DFT results

Within DFT-LDA, trigonal MoSnTe₄ (P3m1) (remark: doubtful: it includes the strain energy of another functional's geometry) is found to have a ΔE_f of 0.03 eV/atom.
Within DFT-LDA, trigonal CGeSiSn (P3m1) is found to have a density of electronic states g(E) within roughly 0.2 eV on either side of the Fermi level of 0.044 states/eV per atom.
TaNbC2 (P-6m2) (-0.8% biaxial strain in the (0001) plane) was studied in GGA-PBE, where its lattice parameter a equals 3.682 Å, its unit-cell edge length c equals 4.437 Å, its density equals 9.493 g/cc, its mean distance to the closest neighbouring atom equals 2.126 Å, its minimum first-shell distance around C equals 2.126 Å and its longest C bond length in the first coordination shell equals 2.218 Å.
Within r2SCAN meta-GGA, hexagonal Al₃C₆Zr₄ (P6₃/mmc) (at 10 GPa) is found to have a lattice parameter a of 3.302 Å, a unit-cell edge length c of 32.50 Å, a density of 5.603 g/cc, a mean distance to the closest neighbouring atom of 2.138 Å, a minimum first-shell distance around C of 1.907 Å and a longest C bond length in the first coordination shell of 2.365 Å.
Within GGA-PBE, hexagonal Ag₃In₃Mg₂ (P6̄m2) is found to have a density of electronic states g(E) within roughly 0.2 eV on either side of the Fermi level of 0.297 states/eV per atom.
cubic Fe₄LaSc (F4̄3m) (+3% uniaxial strain along [001], other dimensions held) was studied in PET-OMat-S (machine-learned potential), where its total energy per atom referenced to zero strain equals 5.383 meV atom⁻¹ and its axial stress under uniaxial loading (tensile positive) equals 3.593 GPa.
Within PET-OMAD-S (machine-learned potential), monoclinic ordered Ge₀.₂₅Sn₀.₇₅ (P2/m) is found to have an atomic volume of 31.7 Å³ per atom.
Within revPBE, tetragonal AlIn₂N₆Y₃ (P4mm) (remark: doubtful: it includes the strain energy of another functional's geometry) is found to have a ΔE_f of -0.69 eV/atom.
Within r2SCAN+D3(BJ), orthorhombic I₂MoP₂W (Pmc2₁) is found to have a density of electronic states g(E) within roughly 0.4 eV on either side of the Fermi level of 0.545 states/eV per atom.
Within MACE-MPA-0 (machine-learned potential), monoclinic CoGe₄NiPd₂ (Pm) (at 6 GPa) is found to have an atomic volume of 14.4 Å³ per atom.
monoclinic As₃Ga₆PSb₂ (Cm) was studied in DFT-LDA (remark: doubtful: it includes the strain energy of another functional's geometry), where its ΔE_f equals 0.00 eV/atom.
Within MACE-MPA-0 (machine-learned potential), monoclinic ordered Cd₀.₅Zn₀.₅S (Cm) (+0.5% uniaxial strain along [001]) is found to have a total energy per atom referenced to zero strain of 0.117 meV atom⁻¹ and an axial stress under uniaxial loading (tensile positive) of 0.328 GPa.
Within GW (G₀W₀@PBE), trigonal Mo₂SSe₂Te (P3m1) (+1.5% biaxial strain in the (0001) plane) (remark: doubtful) is found to have a calculated band gap E_g of 0.97 eV.
orthorhombic F₈FeMg₃ (Cmmm) was studied in DFT-LDA, where its largest on-site spin moment equals 3.528 μ_B.
Within r2SCAN meta-GGA, rhombohedral NiPdSi₄ (R3̄m) is found to have a density of electronic states g(E) within roughly 0.2 eV on either side of the Fermi level of 0.318 states/eV per atom.
Within PBE+D3(BJ), trigonal NbS₂Se₂Ta (P3m1) (remark: doubtful) is found to have a density of electronic states g(E) within roughly 0.4 eV on either side of the Fermi level of 0.671 states/eV per atom.
tetragonal AlCo₂Ti (P4/mmm) (+2% biaxial strain in the (001) plane) was studied in GGA-PBE, where its magnetization M equals 0.04 Bohr magnetons per atom. Experimentally, unstrained AlCo2Ti (L2_1, Fm-3m) has a saturation moment per atom of 0.177 μB.
tetragonal CdO₂Sn (P4mm) (at 1.5 GPa) was studied in DFT-LDA, where its atomic volume equals 15.6 Å³ per atom.
Within GGA-PBEsol, cubic NiZnZr₆ (Pm3̄) (-1.6% uniaxial strain along [111]) is found to have a lattice parameter a of 5.374 Å, a density of 7.185 g/cc, a mean distance to the closest neighbouring atom of 2.729 Å, a minimum first-shell distance around Zn of 2.992 Å, a longest Zn bond length in the first coordination shell of 3.034 Å and an average lateral strain of 0.827 %.
tetragonal HfO₂PbS (P4/mmm) was studied in r2SCAN meta-GGA, where its effective mass of electrons equals 0.19 m_0.
LuNiFeO4 (R3m) (+2.4% biaxial strain in the (0001) plane) was studied in PET-OMat-S (machine-learned potential), where its atomic volume equals 12.6 Å³ per atom.
Within vdW-DF2, monoclinic O₈Pt₃Rh (P2/m) is found to have a magnetization M of 0.08 Bohr magnetons per atom.
A free-standing 2D crystal of ordered MoSe₀.₅Te₁.₅ was studied in HSE06 hybrid DFT, where its calculated band gap E_g equals 1.75 eV.
Within Tersoff (force field), 2H-germanium (+0.5% uniaxial strain along [11-20]) is found to have an atomic volume of 22.7 Å³ per atom. As measured, unstrained Ge (Fd-3m) has a volume of 22.64 Å³/atom (298 K, diffraction).
Within GGA-PBE, a free-standing 2D crystal of lead(II) oxide is found to have a VBM depth below vacuum of 4.51 eV.
trigonal As₂Na₂S₆Sn (P3̄) was studied in GW (G₀W₀@PBE), where its calculated E_g^dir equals 2.428 eV.
monoclinic AgAl₃Na₂O₆ (C2/m) (C2/m order with 67% unlike pairs) was studied in r2SCAN+D3(BJ), where its atomic volume equals 9.7 Å³ per atom.
Within DFT-LDA, Na2PtO2 (Immm) (+2.4% biaxial strain in the (001) plane) is found to have an effective mass of electrons of 0.90 m_0.
hexagonal CaClF (P6₃/mmc) (-0.75% uniaxial strain along [1-100]) was studied in GGA-PBE, where its m_h* (harmonic average over directions) equals 1.394 m_0, its total energy per atom referenced to zero strain equals 0.145 meV atom⁻¹ and its axial stress under uniaxial loading (tensile positive) equals -0.328 GPa.
Within SevenNet-0 (machine-learned potential), rhombohedral C₇GeSi₆ (R3m) is found to have a ΔE_f of -0.18 eV/atom.
trigonal SeTeV (P3̄m1) (P-3m1 order with 25% unlike pairs) was studied in DFT-LDA, where its atomic volume equals 21.7 Å³ per atom.
monoclinic ordered NbAs₀.₃₇₅P₀.₆₂₅ (Cm) (+3% biaxial strain in the (001) plane) was studied in r2SCAN meta-GGA, where its longest Nb bond length in the first coordination shell equals 2.668 Å and its out-of-plane strain ε_⊥ for the (001) orientation equals -2.290 %.